Simulation summary

Formula	Space group	Theory	Volume per atom [Å3/atom]	experimental value
hexagonal thallous selenite (Tl2SeO3)	P63	r2SCAN+rVV10	20.0	-
hexagonal AgKSb	P63/mmc	PBEsol	31.9	-
trigonal Al11Mo	P-31m	r2SCAN	15.6	-
hexagonal SnIrZr	P-62m	r2SCAN	19.3	volume 18.88 Å³/atom (diffraction)